Calculated properties

We ran vdW-DF3-opt2 on Ag<sub>4</sub>ICl<sub>3</sub> (Pm-3m, cubic) and found that its longitudinal speed of sound in a polycrystal is 3.220 km/s, its transverse speed of sound in a polycrystal is 1.303 km/s and its elastic Debye temperature is 154.6 K.
We ran PBEsol on TaNbMo<sub>8</sub> (P-1, triclinic) and found that its longitudinal speed of sound in a polycrystal is 6.212 km/s, its transverse speed of sound in a polycrystal is 3.307 km/s and its elastic Debye temperature is 439.1 K.
When Ca2PdPtGa4Sn2 (Amm2) is calculated with PBEsol, the longitudinal speed of sound in a polycrystal is 3.770 km/s, the transverse speed of sound in a polycrystal is 1.771 km/s and the elastic Debye temperature is 215.7 K.
When CsTlInNbTe4 (I222) is calculated with PBEsol, the longitudinal speed of sound in a polycrystal is 2.027 km/s, the transverse speed of sound in a polycrystal is 0.987 km/s and the elastic Debye temperature is 98.90 K.
When PdSn<sub>2</sub> (Fm-3m, cubic) is calculated with PET-OMAD-S (machine-learned potential), the longitudinal speed of sound in a polycrystal is 3.530 km/s, the transverse speed of sound in a polycrystal is 1.294 km/s and the elastic Debye temperature is 155.4 K. In the lab, PdSn2 (tetragonal, I41/acd) shows a Debye temperature of 172.2 K (calorimetric, low-temperature heat capacity).
We ran MACE-MPA-0 (machine-learned potential) on Sc<sub>3</sub>SnO (Pm-3m, cubic) and found that its longitudinal speed of sound in a polycrystal is 5.812 km/s, its transverse speed of sound in a polycrystal is 3.163 km/s and its elastic Debye temperature is 399.4 K.
We ran PBEsol on BaPtAs<sub>2</sub> (P2/m, monoclinic) and found that its longitudinal speed of sound in a polycrystal is 3.565 km/s, its transverse speed of sound in a polycrystal is 1.937 km/s and its elastic Debye temperature is 221.4 K.
When ZnGa2Se2S2 (C2) is calculated with PBEsol, the longitudinal speed of sound in a polycrystal is 4.282 km/s, the transverse speed of sound in a polycrystal is 2.462 km/s and the elastic Debye temperature is 291.3 K.
When Ba6Sn2PbGe3 (C2) is calculated with PBEsol, the longitudinal speed of sound in a polycrystal is 3.056 km/s, the transverse speed of sound in a polycrystal is 1.711 km/s and the elastic Debye temperature is 172.9 K.
We ran PET-OMat-S (machine-learned potential) on V<sub>2</sub>MoIr (Fm-3m, cubic) and found that its longitudinal speed of sound in a polycrystal is 5.658 km/s, its transverse speed of sound in a polycrystal is 2.886 km/s and its elastic Debye temperature is 398.4 K.
When MgTaIrZn (F-43m) is calculated with SevenNet-0 (machine-learned potential), the longitudinal speed of sound in a polycrystal is 3.998 km/s, the transverse speed of sound in a polycrystal is 1.329 km/s and the elastic Debye temperature is 178.3 K.
We ran PET-OMat-S (machine-learned potential) on Sn<sub>4</sub>GeSi<sub>3</sub> (Cm, monoclinic) and found that its longitudinal speed of sound in a polycrystal is 4.511 km/s, its transverse speed of sound in a polycrystal is 2.700 km/s and its elastic Debye temperature is 291.3 K.